DFT results

Q: What does PET-OMAD-S (machine-learned potential) give for NbP (I4₁md)?
A: The elastic constant C44 is 89.39 GPa, the Poisson's ratio (Hill average) is 0.278, the longitudinal speed of sound in a polycrystal is 6.733 km/s, the transverse speed of sound in a polycrystal is 3.735 km/s and the elastic Debye temperature is 496.0 K.
As measured, it has a C44 of 109 GPa (tetragonal non-centrosymmetric, single crystal, 77 K, ultrasound pulse-echo).

Task: estimate the GGA-PBEsol result for NbHfC₂ (P6̄m2).
Answer: elastic constant C44 -5.53 GPa, Drude plasma energy (mean over directions) 4.130 eV, Drude plasma energy (in the basal plane) 4.298 eV, Drude plasma energy (along c) 3.770 eV, resistivity times mean free path, ρλ (mean over directions) 10.05 10⁻¹⁶ Ω m² and resistivity times mean free path, ρλ (in the basal plane) 9.184 10⁻¹⁶ Ω m²

Q: What does PET-OMAD-S (machine-learned potential) give for MgGeP2 (I-42d)?
A: The elastic constant C44 is 41.29 GPa, the Poisson's ratio (Hill average) is 0.306, the longitudinal speed of sound in a polycrystal is 5.970 km/s, the transverse speed of sound in a polycrystal is 3.157 km/s and the elastic Debye temperature is 375.3 K.

Q: What does GGA-PBEsol give for B1 CaSe?
A: The elastic constant C44 is 27.40 GPa, the Poisson's ratio (Hill average) is 0.227, the longitudinal speed of sound in a polycrystal is 5.027 km/s, the transverse speed of sound in a polycrystal is 2.988 km/s and the elastic Debye temperature is 336.1 K.

Q: What does PET-OMAD-S (machine-learned potential) give for InScY₂N₄ (R3̄m)?
A: The elastic constant C44 is 88.37 GPa, the Poisson's ratio (Hill average) is 0.248, the longitudinal speed of sound in a polycrystal is 6.953 km/s, the transverse speed of sound in a polycrystal is 4.023 km/s and the elastic Debye temperature is 564.9 K.

Q: What does SevenNet-l3i5 (machine-learned potential) give for AlRuTi₂ (P4/mmm)?
A: The elastic constant C44 is 27.72 GPa, the Poisson's ratio (Hill average) is 0.422, the longitudinal speed of sound in a polycrystal is 5.592 km/s, the transverse speed of sound in a polycrystal is 2.050 km/s and the elastic Debye temperature is 279.5 K.

Q: What does EAM (force field) give for Ti₃W₅ (R32)?
A: The elastic constant C44 is 105.2 GPa, the Poisson's ratio (Hill average) is 0.327, the longitudinal speed of sound in a polycrystal is 4.863 km/s, the transverse speed of sound in a polycrystal is 2.463 km/s and the elastic Debye temperature is 317.7 K.

Task: estimate the GGA-PBEsol result for SnAuLi₂ (F4̄3m) (under 8 GPa pressure).
Answer: elastic constant C44 63.82 GPa and Poisson's ratio (Hill average) 0.355

Task: estimate the GGA-PBEsol result for HgCdSeTe (P3m1).
Answer: elastic constant C44 11.37 GPa, Poisson's ratio (Hill average) 0.365, longitudinal speed of sound in a polycrystal 3.044 km/s, transverse speed of sound in a polycrystal 1.405 km/s and elastic Debye temperature 149.2 K

Task: estimate the PET-OMAD-S (machine-learned potential) result for chalcopyrite CdGeP₂.
Answer: elastic constant C44 42.97 GPa, Poisson's ratio (Hill average) 0.299, longitudinal speed of sound in a polycrystal 5.004 km/s, transverse speed of sound in a polycrystal 2.681 km/s and elastic Debye temperature 317.5 K
In experiments on it, the Debye temperature is 340 K.

Task: estimate the MACE-MPA-0 (machine-learned potential) result for NbSiC₂ (P4̄m2).
Answer: elastic constant C44 36.85 GPa, Poisson's ratio (Hill average) 0.377, longitudinal speed of sound in a polycrystal 6.280 km/s, transverse speed of sound in a polycrystal 2.793 km/s and elastic Debye temperature 407.8 K

Q: What does GGA-PBE give for c-BP (under 5 GPa pressure)?
A: The elastic constant C44 is 194.7 GPa, the Poisson's ratio (Hill average) is 0.143, the longitudinal speed of sound in a polycrystal is 11.55 km/s, the transverse speed of sound in a polycrystal is 7.455 km/s and the elastic Debye temperature is 1082 K.
In the lab, BP (F-43m) at ambient pressure shows a Poisson's ratio of 0.19 and a Debye temperature of 985 K. In the lab, BP (zincblende, F-43m) at ambient pressure shows a C44 of 160 GPa (298 K, Brillouin scattering).

Q: What does GGA-PBEsol give for NaI (Fm-3m) (at 1.5 GPa)?
A: The elastic constant C44 is 7.28 GPa, the Poisson's ratio (Hill average) is 0.298, the longitudinal speed of sound in a polycrystal is 3.119 km/s, the transverse speed of sound in a polycrystal is 1.673 km/s and the elastic Debye temperature is 178.2 K.
When NaI (Fm-3m) at ambient pressure is measured, the C44 is 7.2 GPa (single crystal), the Poisson's ratio is 0.272 (isotropic average of measured elastic constants) and the Debye temperature is 163.2 K (calorimetric, limit at 0 K). When NaI (NaCl structure, Fm-3m) at ambient pressure is measured, the longitudinal speed of sound is 2.731 km/s (polycrystal, derived from elastic constants and density, VRH average) and the transverse speed of sound is 1.518 km/s (polycrystal, derived from elastic constants and density, VRH average).

Q: What does PET-OMAD-S (machine-learned potential) give for Cd₂SeTe (R3m)?
A: The elastic constant C44 is 11.26 GPa, the Poisson's ratio (Hill average) is 0.360, the longitudinal speed of sound in a polycrystal is 3.301 km/s, the transverse speed of sound in a polycrystal is 1.545 km/s and the elastic Debye temperature is 164.6 K.

Q: What does PET-OMAD-S (machine-learned potential) give for BiTlS₂ (R3̄m)?
A: The elastic constant C44 is 28.97 GPa, the Poisson's ratio (Hill average) is 0.284, the longitudinal speed of sound in a polycrystal is 3.076 km/s, the transverse speed of sound in a polycrystal is 1.691 km/s and the elastic Debye temperature is 189.3 K.

Q: What does PET-OMAD-S (machine-learned potential) give for Ni₂CaP₂ (I4/mmm)?
A: The elastic constant C44 is 89.11 GPa, the Poisson's ratio (Hill average) is 0.248, the longitudinal speed of sound in a polycrystal is 6.516 km/s, the transverse speed of sound in a polycrystal is 3.772 km/s and the elastic Debye temperature is 519.3 K.

Q: What does rev-vdW-DF2 give for 2H graphite (C)?
A: The elastic constant C44 is 5.58 GPa and the Poisson's ratio (Hill average) is 0.204.
Measurements on C (P63/mmc) find a C44 of 4 GPa (graphite, velocity of sound) and a Poisson's ratio of 0.31 (graphite, polycrystal, 298 K, isotropic graphite, extrapolated to zero porosity).

Task: estimate the GGA-PBEsol result for InN (under 20 GPa pressure).
Answer: elastic constant C44 38.90 GPa, Poisson's ratio (Hill average) 0.411, longitudinal speed of sound in a polycrystal 5.970 km/s, transverse speed of sound in a polycrystal 2.317 km/s and elastic Debye temperature 326.6 K
In experiments on InN (P63mc), the C44 is 55 GPa (film, grazing-incidence inelastic x-ray scattering). In experiments on InN (P63mc) at ambient pressure, the Debye temperature is 660 K (calorimetric, fit over narrow temperature range, heat capacity Debye fit).

Task: estimate the vdW-DF-cx result for Li₂AgAu (Fm3̄m).
Answer: elastic constant C44 42.07 GPa and Poisson's ratio (Hill average) 0.324

Q: What does PET-OMAD-S (machine-learned potential) give for L10 AuCu (P4/mmm)?
A: The elastic constant C44 is 64.81 GPa, the Poisson's ratio (Hill average) is 0.379, the longitudinal speed of sound in a polycrystal is 3.701 km/s, the transverse speed of sound in a polycrystal is 1.633 km/s and the elastic Debye temperature is 226.7 K.

Q: What does GGA-PBEsol give for MoTiTa (I4mm)?
A: The elastic constant C44 is -6.95 GPa, the Drude plasma energy (mean over directions) is 5.525 eV, the Drude plasma energy (in the basal plane) is 6.161 eV, the Drude plasma energy (along c) is 3.957 eV, the resistivity times mean free path, ρλ (mean over directions) is 6.283 10⁻¹⁶ Ω m² and the resistivity times mean free path, ρλ (in the basal plane) is 5.138 10⁻¹⁶ Ω m².

Q: What does SevenNet-l3i5 (machine-learned potential) give for PtRhCu₂ (I4/mmm) (remark: doubtful: it relaxed to a cell whose proportions differ from the given one's by over 8%)?
A: The elastic constant C44 is 108.5 GPa, the Poisson's ratio (Hill average) is 0.380, the longitudinal speed of sound in a polycrystal is 4.219 km/s, the transverse speed of sound in a polycrystal is 1.859 km/s and the elastic Debye temperature is 262.5 K.

Q: What does GGA-PBEsol give for B2 RuSc?
A: The elastic constant C44 is 47.70 GPa, the Poisson's ratio (Hill average) is 0.338, the longitudinal speed of sound in a polycrystal is 5.528 km/s, the transverse speed of sound in a polycrystal is 2.735 km/s and the elastic Debye temperature is 363.4 K.

Task: estimate the GGA-PBEsol result for fluorite CaF₂.
Answer: elastic constant C44 33.50 GPa, Poisson's ratio (Hill average) 0.293, longitudinal speed of sound in a polycrystal 6.651 km/s, transverse speed of sound in a polycrystal 3.601 km/s and elastic Debye temperature 504.7 K
In the lab, CaF2 (Fm-3m) shows a C44 of 33.9 GPa (293 K), a Poisson's ratio of 0.283 (298 K, adiabatic, Hill average of single-crystal elastic constants, ultrasonic), a longitudinal speed of sound of 6800 m/s, a transverse speed of sound of 3.66 km/s (fluorite, polycrystal) and a Debye temperature of 474 K (fluorite, calorimetric).